Calculated properties

At the a learned potential, Reuss's bound at 300 K, on a structure that the potential relaxed and DFT didn't level, NaNd$_4$Ga$_6$Al$_6$ (#229) shows a Reuss bulk modulus at 300 K from a machine-learning interatomic potential of 62.0 GPa.
At the a learned potential, Reuss's bound at 300 K, on a structure that the potential relaxed and DFT didn't level, ordered Mg$_{0.5}$Cd$_{0.5}$Ni (#225) shows a Reuss bulk modulus at 300 K from a machine-learning interatomic potential of 101.7 GPa.
According to a learned potential, Reuss's bound at 300 K, on a structure that the potential relaxed and DFT didn't, Co$_2$FeGe (#225) has a Reuss bulk modulus at 300 K from a machine-learning interatomic potential of 185.6 GPa.
According to a learned potential, Reuss's bound at 300 K, on a structure that the potential relaxed and DFT didn't, Cu$_4$Mn$_{13}$Al$_{11}$Te$_{32}$ (#81) has a Reuss bulk modulus at 300 K from a machine-learning interatomic potential of 39.5 GPa.
At the a learned potential, Reuss's bound at 300 K, on a structure that the potential relaxed and DFT didn't level, Ca$_4$Re$_6$O$_{19}$ (#197) shows a Reuss bulk modulus at 300 K from a machine-learning interatomic potential of 123.8 GPa.
According to a learned potential, Reuss's bound at 300 K, on a structure that the potential relaxed and DFT didn't, Cu$_6$Mn$_{13}$Ga$_5$Te$_{24}$ (#21) has a Reuss bulk modulus at 300 K from a machine-learning interatomic potential of 46.7 GPa.
According to a learned potential, Reuss's bound at 300 K, on a structure that the potential relaxed and DFT didn't, CaFeO3 (Pnma) has a Reuss bulk modulus at 300 K from a machine-learning interatomic potential of 163.3 GPa.
According to a learned potential, Reuss's bound at 300 K, on a structure that the potential relaxed and DFT didn't, Ba$_4$Os$_6$O$_{19}$ (#197) has a Reuss bulk modulus at 300 K from a machine-learning interatomic potential of 123.8 GPa.
According to a learned potential, Reuss's bound at 300 K, on a structure that the potential relaxed and DFT didn't, Ge₂MgMnNi₄ (Fd-3m) has a Reuss bulk modulus at 300 K from a machine-learning interatomic potential of 136.5 GPa.
At the a learned potential, Reuss's bound at 300 K, on a structure that the potential relaxed and DFT didn't level, PmPd$_4$Ag (#216) shows a Reuss bulk modulus at 300 K from a machine-learning interatomic potential of 135.1 GPa.
According to a learned potential, Reuss's bound at 300 K, on a structure that the potential relaxed and DFT didn't, Ti$_3$Fe$_2$Ga (#227) has a Reuss bulk modulus at 300 K from a machine-learning interatomic potential of 138.5 GPa.
According to a learned potential, Reuss's bound at 300 K, on a structure that the potential relaxed and DFT didn't, KNa$_2$Bi (#225) has a Reuss bulk modulus at 300 K from a machine-learning interatomic potential of 17.9 GPa.
At the a learned potential, Reuss's bound at 300 K, on a structure that the potential relaxed and DFT didn't level, Pm3Pd20Ge6 (Fm-3m) shows a Reuss bulk modulus at 300 K from a machine-learning interatomic potential of 150.8 GPa.
At the a learned potential, Reuss's bound at 300 K, on a structure that the potential relaxed and DFT didn't level, lanthanum arsenate (#141) shows a Reuss bulk modulus at 300 K from a machine-learning interatomic potential of 119.2 GPa.
At the a learned potential, Reuss's bound at 300 K, on a structure that the potential relaxed and DFT didn't level, Ba6CeO8 (Fm-3m) shows a Reuss bulk modulus at 300 K from a machine-learning interatomic potential of 74.7 GPa.
According to a learned potential, Reuss's bound at 300 K, on a structure that the potential relaxed and DFT didn't, Ta$_3$Ir$_2$Si$_3$ (#63) has a Reuss bulk modulus at 300 K from a machine-learning interatomic potential of 240.0 GPa.
According to a learned potential, Reuss's bound at 300 K, on a structure that the potential relaxed and DFT didn't, Y8CP6 (Fm-3m) has a Reuss bulk modulus at 300 K from a machine-learning interatomic potential of 87.8 GPa.
According to a learned potential, Reuss's bound at 300 K, on a structure that the potential relaxed and DFT didn't, grossite calcium dialuminate has a Reuss bulk modulus at 300 K from a machine-learning interatomic potential of 122.5 GPa. Experimentally, it has a bulk modulus of 123 GPa (single crystal, high-pressure synchrotron single-crystal X-ray diffraction).
According to a learned potential, Reuss's bound at 300 K, on a structure that the potential relaxed and DFT didn't, Sr$_2$AuBi (#225) has a Reuss bulk modulus at 300 K from a machine-learning interatomic potential of 38.8 GPa.
According to a learned potential, Reuss's bound at 300 K, on a structure that the potential relaxed and DFT didn't, Mg$_3$TiNi$_8$Ga$_3$Ge (#221) has a Reuss bulk modulus at 300 K from a machine-learning interatomic potential of 130.3 GPa.